r2SCAN+D3(BJ) predicts that Ag₂TiCl₆ (#148) (keeping the Ag₂ZrCl₆ lattice) has a calculated direct band gap of 1.747 eV. optB86b-vdW gives Zr₂Co₂Li (#71) (uniaxial strain ε = -3% along [010]) an energy relative to the unstrained structure of 6.353 meV per atom and a uniaxial stress (tension positive) of -4.219 GPa. mBJ predicts that Sr2PbO4 (P21/c) has a calculated bandgap of 3.10 eV. Experimentally, Sr2PbO4 (orthorhombic Pbam) has a band gap of 1.75 eV (powder, 300 K, UV-Vis diffuse reflectance). PET-OMat-S (machine-learned potential) gives tetragonal CaTiO3 (I4/mcm) (-1.5% biaxial strain in the (001) plane) an energy relative to the unstrained structure of 4.919 meV per atom and a ⟨σ_∥⟩ (tension positive) of -4.680 GPa. DFT-LDA gives Nb₅CoRu₅Pt (#44) an electronic DOS in a window of about ±0.4 eV centered on the Fermi energy of 0.931 states/eV per atom. HSE06+BSE predicts that carbonyl sulphide (#160) (at 2 GPa) has an exciton binding energy (lowest direct state) of 3.216 eV, an energy of the lowest optically active exciton of 4.953 eV and an index of refraction n at a wavelength of 589 nm accounting for electron-hole attraction of 1.901. As measured, COS (R3m) has a refractive index of 1.574 (film, at 670 nm, 50 K, two-angle laser interferometry). r2SCAN+D3(BJ) predicts that cadmium(II) selenide (#166) has a m_h* (harmonic average over directions) of 0.598 mₑ. Measurements on CdSe (P63mc) find a hole mass of 0.6 m_e (density-of-states). vdW-DF2 gives BeNi₂Si (#123) a volume of 10.7 Å^3/atom. GGA-PBEsol gives ZrGeO4 (I41/a) (-1.5% biaxial strain in the (001) plane, other dimensions held) a calculated bandgap of 4.09 eV. GGA-PBEsol predicts that Nb₂Mn (#139) has a volume of 15.2 Å^3/atom. mTASK gives PbZn₇S₇Se (#156) an E_onset (α = 10 μm⁻¹) of 3.626 eV, an optical reflectivity at a wavelength of 589 nm of 16.95 %, a RI at 589 nm of 2.399, an extinction coefficient κ (λ = 589 nm) of 0.046, a RI at 193 nm of 2.515 and an extinction coefficient κ (λ = 193 nm) of 1.140. SevenNet-l3i5 (machine-learned potential) predicts that Cu₉Se₈ (#225) has a volume of 19.3 Å^3/atom. r²SCAN predicts that Li₄Sc₃InTe₈ (#12) has an E_form of -1.18 eV per atom. r²SCAN gives MgAu₅ (#189) an E_form of -0.27 eV per atom. GGA-PBEsol predicts that Ba₅Bi₂OSe (#123) has a c13 of 19.66 GPa, a c33 of 66.61 GPa, a c44 of 16.14 GPa, a Poisson's ratio (Voigt–Reuss–Hill average) of 0.262, a polycrystalline P-wave velocity of 3.233 km s⁻¹ and a v_t (polycrystal) of 1.837 km s⁻¹. SevenNet-0 (machine-learned potential) gives Ta₄RuCo₇ (#10) a min. optical phonon freq. at Γ (imag. as negative) of 20.72 cm^-1. SevenNet-l3i5 (machine-learned potential) gives Ti₃GeSi₅ (#107) a c11 of 145.1 GPa, a c12 of 157.9 GPa, a c13 of 90.91 GPa, a c33 of 240.5 GPa and a c44 of 74.59 GPa. HSE gives Ga₇NAs₆ (#160) a calculated bandgap of 0.00 eV. rVV10 predicts that C₃H₁₂AlN (#160) (keeping the C₃H₁₂GaN lattice) (remark: doubtful) has a m_h* (harmonic average over directions) of 3.090 mₑ. BEEF-vdW predicts that double perovskite LiLa₂OsO₆ has a magnetic moment per atom of 0.30 μ_B/atom. rMS-RPBEl gives ScPS4 (P-1) (-2.25% biaxial strain in the (001) plane, other dimensions held) (remark: doubtful) a m_h* (harmonic average over directions) of 1.204 mₑ. HSEsol gives Al₂InGa₅As₇Sb (#6) (+1% strain along the [001] axis, no transverse cell relaxation) (remark: doubtful: the result may owe much to the strain of another method's geometry) a calculated bandgap of 0.20 eV. TM predicts that BaTi₂AlO₆ (#8) (uniaxial strain ε = +2% along [001]) has a maximum site-projected spin moment of 0.711 μB. optB88-vdW gives PbH₄ (#15) a calculated direct band gap of 3.399 eV. GGA-PBEsol predicts that Pd₆NiAu (#123) (ferromagnetic order) has an electronic DOS in a window of about ±0.4 eV centered on the Fermi energy of 1.462 states/eV per atom, a near-E_F spin polarization of -25.42 % and a maximum site-projected spin moment of 0.810 μB. r²SCAN predicts that HgCdSTe (#160) has a volume of 30.4 Å^3/atom. PBEsol+DMFT gives CoCr₂Se₄ (#12) (biaxially strained by +3% in the (001) plane, cell otherwise fixed) a largest lasting magnetic moment of any d shell in the paramagnetic regime of 3.193 μB and a maximum equal-time d-shell moment of 3.436 μB. AK13 predicts that C₃₀H₁₈ (#15) has a m_h* (harmonic average over directions) of 2.937 mₑ. r2SCAN+D4 predicts that C₁₀H₁₀Br₆IN₂P (#12) has a volume of 16.2 Å^3/atom. GGA-PBEsol predicts that NpCuPO (P4/nmm) (+0.8% uniaxial strain along [001]) has a unit-cell edge length a of 3.709 Å, a cell length c of 8.122 Å, a density of 10.33 g/cm³, a mean NN distance of 2.306 Å, a minimum first-shell distance around O of 2.269 Å and a distance from oxygen to the furthest atom in its first coordination sphere of 2.269 Å. As measured, unstrained NpCuPO (P4/nmm) has a = 3.773 Å (single crystal, 100 K, single-crystal X-ray diffraction). HSE06+BSE gives N (P-1) (at 1 GPa) an exciton binding energy (lowest direct state) of 5.168 eV, an energy of the lowest optically active exciton of 7.518 eV and an index of refraction n at a wavelength of 589 nm accounting for electron-hole attraction of 1.456. Measurements on N2 (solid) at ambient pressure find a refractive index of 1.22 (4 K). DFT-LDA gives AlBN₂ (#25) (at 4 GPa) a m_h* (harmonic average over directions) of 1.191 mₑ.